DFT results

With DFT-PBEsol, we obtain for HfRhPtMg [I$\bar{4}$m2] a V/N of 16 Å³/atom.
With DFT-PBEsol, we obtain for gold (Au) [Im$\bar{3}$m] a V/N of 17 Å³/atom. When Au (Fm-3m) is measured, the volume is 16.96 Å³/atom (diffraction).
With MACE-MPA-0 (machine-learned potential), we obtain for Lu$_{2}$SiGeS$_{2}$ [P$\bar{4}$m2] a V/N of 19 Å³/atom.
With DFT-r2SCAN, we obtain for MgCr$_{2}$SnO$_{6}$ [R3] a V/N of 10 Å³/atom.
Calculations on TaW [Cmme] with HSEsol yield a V/N of 16 Å³/atom.
Calculations on PdCu$_{4}$Bi [F$\bar{4}$3m] with DFT-r2SCAN yield a V/N of 14 Å³/atom.
With DFT-r2SCAN, we obtain for AgCd$_{2}$InS$_{4}$ [I$\bar{4}$2m] (external pressure of 6 GPa) a V/N of 23 Å³/atom.
With DFT-HSE06, we obtain for Cu$_{2}$HgSiSeS$_{2}$Te [Cm] (-1.5% uniaxial strain parallel to [100]) a V/N of 22 Å³/atom.
Calculations on BaZnGa [P63/mmc] with DFT-PBEsol yield a V/N of 27 Å³/atom.
Calculations on Y$_{3}$RhIn$_{2}$Al$_{3}$ [P$\bar{6}$2m] with SevenNet-l3i5 (machine-learned potential) yield a V/N of 22 Å³/atom.
With PET-OMAD-S (machine-learned potential), we obtain for elemental silicon-III (external pressure of 2 GPa) a V/N of 18 Å³/atom. Measurements on Si (Ia-3) at ambient pressure find a volume of 18.26 Å³/atom (diffraction).
With SevenNet-l3i5 (machine-learned potential), we obtain for RuZn$_{2}$Ge [P6$_{3}$/mmc] (remark: doubtful: it relaxed to a cell whose proportions differ from the given one's by over 8%) a V/N of 15 Å³/atom.